DFT results

formula & symmetry & system & experimental value & theory & remark & result \\
\hline
ilmenite-type MgSnO3 & - & -1% biaxial strain in the (0001) plane & - & WC & - & m_h* (harmonic average over directions) 1.832 mₑ; energy relative to the unstrained structure 2.445 meV atom⁻¹; mean in-plane stress σ_∥ (positive = tensile) -3.437 GPa \\
Pb2ScNbO6 & P4/mmm & on the lattice of Ba2ScNbO6 & - & r2SCAN & doubtful & m_h* (harmonic average over directions) 0.526 mₑ \\
chalcopyrite ZnGeP2 & I-42d & - & hole mass = 0.5 m_e (chalcopyrite) & PBE & - & m_h* (harmonic average over directions) 0.194 mₑ \\
delafossite CuAlO2 & R-3m & - & hole mass = 0.9 m_e (delafossite 3R, single crystal, in the basal plane, 300 K, ARPES) & revPBE & doubtful & m_h* (harmonic average over directions) 2.317 mₑ \\
ordered Sn0.25Ge0.5Si0.25O2 & C2/m & -1% biaxial strain in the (001) plane & - & MS2 & - & m_h* (harmonic average over directions) 1.413 mₑ \\
Cs2RbTaO8 & I-42m & +2% biaxial strain in the (001) plane & - & LDA & doubtful & m_h* (harmonic average over directions) 5.397 mₑ \\
NaAs & P212121 & at 4 GPa & - & LDA & - & m_h* (harmonic average over directions) 0.580 mₑ \\
Sn3HfZr2O9 & Cmmm & - & - & LDA & doubtful & m_h* (harmonic average over directions) 0.394 mₑ \\
Ga2B3P5 & Imm2 & -2.4% uniaxial strain along [001] & - & r2SCAN & - & m_h* (harmonic average over directions) 0.272 mₑ \\
ZnSiO3 & Ibam & +2% biaxial strain in the (100) plane, other dimensions held & - & PBEsol & - & m_h* (harmonic average over directions) 1.664 mₑ; energy relative to the unstrained structure 11.18 meV atom⁻¹; mean in-plane stress σ_∥ (positive = tensile) 6.502 GPa \\
BiAlO3 & R3m & +1.5% biaxial strain in the (0001) plane, other dimensions held & - & PBEsol & - & m_h* (harmonic average over directions) 1.367 mₑ; energy relative to the unstrained structure 5.319 meV atom⁻¹; mean in-plane stress σ_∥ (positive = tensile) 5.419 GPa \\
ordered AlP0.4As0.4Sb0.2 & R3m & - & - & PBE+D3(BJ) & - & m_h* (harmonic average over directions) 0.298 mₑ \\